{"compound": "Ga3SiCN3", "space_group": "P3m1, No. 156", "method": "HSE06+D3", "volume per atom [Å³/atom]": 11}
{"compound": "Sr3Al2N4", "space_group": "Pnna, No. 52", "method": "HSE06", "volume per atom [Å³/atom]": 16}
{"compound": "PdTe4", "space_group": "Pmna, No. 53", "method": "r2SCAN+rVV10", "volume per atom [Å³/atom]": 28}
{"compound": "cubic K2LiAlF6", "space_group": "Fm-3m, No. 225", "method": "r2SCAN", "volume per atom [Å³/atom]": 12, "expt.": "volume 12.06 Å³/atom (diffraction)"}